{"compound": "ZrSe2", "space_group": "Pca21", "method": "HSE06@PBE", "calculated smallest direct gap [eV]": 1.752, "experimental value": "ZrSe2 (P-3m1): smallest direct gap 1.61 eV"}
{"compound": "Mg3GaAs", "space_group": "Pm-3m", "method": "RPBE", "volume [Å³ per atom]": 26.2}
{"compound": "ordered InTe0.5S0.5", "space_group": "Ima2", "method": "PET-MAD-S 1.6 (machine-learned potential)", "remark": "without LO-TO splitting", "top optical phonon [cm⁻¹]": 296}
{"compound": "Ga4P2AsSb", "space_group": "P-42m", "method": "MACE-MPA-0+D3(BJ) (machine-learned potential)", "remark": "without LO-TO splitting", "top optical phonon [cm⁻¹]": 342}
{"compound": "ordered In0.2Ga0.4Al0.4Sb", "space_group": "R3m", "method": "GGA-PBE", "energy of formation [eV per atom]": -0.16}
{"compound": "VPtSi", "space_group": "F-43m", "system": "on the lattice of VNiSi", "method": "MACE-MPA-0 (machine-learned potential)", "shear modulus (Hill average) [GPa]": 28.66, "Young's modulus (Hill average) [GPa]": 83.86, "elastic constant C11 [GPa]": 409.5, "elastic constant C12 [GPa]": 363.0, "elastic constant C44 [GPa]": 32.95, "Poisson's ratio (Hill average)": 0.463}
{"compound": "ordered Hg0.5Zn0.5Se", "space_group": "P3m1", "method": "DFT-LDA", "energy of formation [eV per atom]": -0.39}
{"compound": "calcite lutetium borate", "space_group": "R-3c", "system": "+2% biaxial strain in the (0001) plane", "method": "r2SCAN+D3(BJ)", "mean electron mass [electron masses]": 0.44}
{"compound": "rock-salt KCl", "space_group": "Fm-3m", "method": "DFT-LDA", "mean electron mass [electron masses]": 0.43, "experimental value": "electron mass 0.922 m_e (polaron mass, low temperature, cyclotron resonance)"}
{"compound": "delafossite AgLuO2", "space_group": "R-3m", "method": "GGA-PBEsol", "mean electron mass [electron masses]": 0.50}
{"compound": "ordered BaZr0.5Ti0.5O3", "space_group": "P4/mmm", "method": "RPBE", "mean electron mass [electron masses]": 0.65}
{"compound": "CRu2Te", "space_group": "Pmn21", "system": "-0.8% biaxial strain in the (001) plane", "method": "PET-OMAD-S (machine-learned potential)", "energy relative to the unstrained cell [meV/atom]": 1.262, "mean in-plane stress, positive in tension [GPa]": -1.628}